Simulation summary

potassium tetraperoxotantalate (K3Ta(O2)4) (space group I-42m, #121)
functional: r2SCAN meta-GGA
net magnetic moment: 0.00 μB per atom

AgCd2InSe4 (space group I-42m)
functional: HSE06 with spin-orbit coupling where it matters, over all directions
mean electron effective mass: 0.11 electron masses

BaSrCoN2 (space group C2/m, #12), temperature: 300
functional: HSE06 hybrid DFT
remark: without scattering by spins, k-mesh untested
lattice thermal conductivity in its best direction at 300 K by the Boltzmann equation in HSE06: 4.09 W/(m K)
mean lattice thermal conductivity with one isotope of each element at 300 K by the Boltzmann equation in HSE06: 3.38 W/(m K)
lattice thermal conductivity along a at 300 K by the Boltzmann equation in HSE06: 2.64 W/(m K)
lattice thermal conductivity along b at 300 K by the Boltzmann equation in HSE06: 3.49 W/(m K)
lattice thermal conductivity along c at 300 K by the Boltzmann equation in HSE06: 3.13 W/(m K)

La4As3Se (space group Cmmm, #65)
functional: r2SCAN meta-GGA
shear modulus: 43 GPa
Young's modulus: 107 GPa

GdYV2O8 (space group I-4m2)
functional: Boltzmann equation in r2SCAN+U
share of the lattice thermal conductivity that is tunnelling between modes at 300 K by the Boltzmann equation in r2SCAN+U: 4.64 %
mean width of the phonons, as a share of their frequency, at 300 K by the Boltzmann equation in r2SCAN+U: 2.03 %

beta-BaZr(PO4)2
functional: r2SCAN meta-GGA
formation energy: -3.08 eV per atom

BiSbS3 (space group Pnma)
functional: a photodiode's simulation (drift-diffusion, with HSE06's gap and AMSET on r2SCAN's bands)
photodiode bandwidth: 5.55 GHz
bandwidth-efficiency product: 5.55 GHz
saturation current density: 5048.2 A/cm²

ZnAl4As4S (space group R3m, #160)
functional: r2SCAN meta-GGA
bulk modulus: 75 GPa

TiRuSbO6 (space group P312)
functional: HSE06 hybrid DFT
computed band gap: 1.81 eV

CaCu2Ga2 (space group P4/nmm)
functional: r2SCAN meta-GGA
shear modulus: 28 GPa
Young's modulus: 75 GPa

Y2CoAl8 (space group P4/mmm, #123)
functional: r2SCAN meta-GGA
density: 3.84 g/cm³
energy above competing phases: 19 meV/atom
cohesive energy: 4.24 eV/atom
states at Fermi level: 0.29 per eV per atom

NbFe6Ge6 (space group P6/mmm, #191)
functional: r2SCAN meta-GGA
largest atomic moment: 2.50 μB
magnetisation: 0.00 T
size of the spin polarisation at Fermi level: 0.00 %
lead of parallel spins over the best other order: -30 meV per magnetic atom
experimental value: ordered moment = 2.05 μB (for Fe, 2 K, powder neutron diffraction)